Experimentally, TiSi2 (Fddd) has a formation enthalpy of -171 kJ/mol, or -0.591 eV/atom (solute-solvent drop calorimetry). According to r²SCAN-L, C40 TiSi2 (remark: doubtful: it includes the strain energy of another functional's geometry) has a formation energy of -0.41 eV per atom.
According to LAK, V5NbC4 (space group #83) has a volume of 10.1 Å³ per atom.
At the SCAN level, In_Zn in chalcopyrite ZnSiAs2 (substituted fraction x = 1/8) (remark: doubtful: it includes the strain energy of another functional's geometry) shows a substitution energy of 1.34 eV.
Measurements on bulk LiO (P63/mmc) find an optical gap of 3.0 eV (powder, 295 K, UV/Vis diffuse reflectance). According to DFT (r2SCAN), LiO (001) (space group #62) (film thickness 6.2 Å) has a calculated smallest direct gap of 3.127 eV.